DFT results

* rock-salt SYb in Fm3̄m: RPBE Γ-point TO mode frequency 195 cm-1; vs expt.: zone-centre TO phonon 203 cm⁻¹ (77 K, IR)
* Heusler Cu₂InMn: DFT-LDA atomic volume 14 A^3/atom; vs expt.: volume 15.02 Å³/atom (diffraction)
* Ba(IO₃)₂·H₂O in C2/c: HSEsol calculated band gap 5.2 eV
* Pb2O3 in P21/c: revTPSS E_f -1.0 eV per atom; vs expt.: formation enthalpy -491.7 kJ/mol (298 K)